Compound & Space group & Case & Functional & Remark & Result & lab value \\
\hline
La₂Br₄ICl & Amm2 & - & HSE06 & - & calculated band gap 3.4 eV & - \\
CdTaN2 & I41/amd & - & PET-MAD-S 1.6 (machine-learned potential) & - & formation energy -0.3 eV/atom & - \\
BaSrCa2O2Se2 & P3m1 & - & HSE06 & without LO-TO splitting & highest zone-center phonon frequency 558 cm-1 & - \\
1T-TaSe₂ & - & - & vdW-DF3-opt2 & - & density of states within about 0.2 eV of the Fermi level 0.512 states/eV per atom; mean Fermi velocity 5.354 10⁵ m/s & - \\
HfBaAs₂O₈ & C2/m & - & PBEsol & doubtful & hole mass (harmonic mean over directions) 3.587 m_e & - \\
Ca₂SrSe₃ & P3̄m1 & - & GAM & - & elastic Debye temperature 289.6 K & - \\
AlLaF₆ & Fm3̄m & - & LAK & - & volume 18 Å³/atom & - \\
PbNiHf & F4̄3m & - & PBEsol & - & shear modulus (Hill average) 72.35 GPa; Young's modulus (Hill average) 183.1 GPa; elastic constant C11 239.2 GPa; elastic constant C12 75.20 GPa; elastic constant C44 66.55 GPa & - \\
SbTeS & P1̄ & - & PBEsol & - & lattice constant a 4.096 Å; lattice constant b 6.460 Å; lattice constant c 7.363 Å; density 5.579 g/cm³; mean distance to the nearest neighbour 2.559 Å; mean distance from S to its 3 nearest neighbours 2.671 Å & - \\
GaCuSeTe & I2₁2₁2₁ & +2.4% (100) biaxial strain & PBEsol & without LO-TO splitting & highest zone-center phonon frequency 216 cm-1 & - \\
V2GaC & R-3m & - & HSE06 & - & density of states within about 0.2 eV of the Fermi level 0.439 states/eV per atom; mean Fermi velocity 4.281 10⁵ m/s & - \\
In₄HgAs₄S & R3m & - & HISS & - & volume 27 Å³/atom & - \\
Sn₃SSe₅ & P3m1 & - & rev-vdW-DF2 & - & lowest optical phonon at the zone centre (negative if imaginary) 20.82 cm⁻¹ & - \\
r-BN & R3m & -1% biaxial strain in the (0001) plane & rev-vdW-DF2 & without LO-TO splitting & highest zone-center phonon frequency 1400 cm-1 & unstrained BN (rhombohedral, ABC stacking, R3m): highest zone-centre phonon = 1366 cm⁻¹ (powder, Raman spectroscopy) \\
Ba3MoO6 & C2/m & +1.5% biaxial strain in the (001) plane & SevenNet-l3i5 (machine-learned potential) & - & volume 18 Å³/atom & - \\
Zn₂Cd₃Te₅ & R3m & uniaxial strain ε = +1.5% along [112̄0] & PBEsol & without LO-TO splitting & highest zone-center phonon frequency 185 cm-1 & - \\
In₂CuAgTe₄ & I4̄2m & - & r²SCAN & - & lowest optical phonon at the zone centre (negative if imaginary) 37.42 cm⁻¹; mean lattice thermal conductivity at 300 K 3.370 W/(m K); lattice thermal conductivity across the c axis at 300 K 3.441 W/(m K); lattice thermal conductivity along the c axis at 300 K 3.228 W/(m K); mean lattice thermal conductivity at 300 K with a single isotope of each element 3.389 W/(m K) & - \\
wurtzite ZnSe & - & under biaxial strain of +2% in the (112̄0) plane, other dimensions fixed & r²SCAN & - & mean distance to the nearest neighbour 2.480 Å; shortest distance from Se to its first shell of neighbours 2.480 Å; longest distance from Se to its first shell of neighbours 2.497 Å & - \\
Cu2ZnSnS3Se & P1 & - & r2SCANh & - & calculated band gap 1.0 eV & - \\
AlMg₂Li₃Y₃La₃ & Imm2 & - & r²SCAN & - & density of states within about 0.4 eV of the Fermi level 1.066 states/eV per atom & - \\
ZnCaSiTe₄ & I4̄ & - & SevenNet-0 (machine-learned potential) & - & highest zone-centre vibration of the computed cell 350.6 cm⁻¹ & - \\
AlW₃Ta₄ & Pmmm & - & EAM (force field) & - & bulk modulus 192 GPa & - \\
Si₃Ge₂Sn & I4̄m2 & uniaxial strain ε = +1.2% along [001] & PBEsol & - & volume 23 Å³/atom & - \\
Sr4MgAsP7 & Cm & - & PBEsol & - & transverse speed of sound in a polycrystal 3.004 km/s; elastic Debye temperature 342.4 K & - \\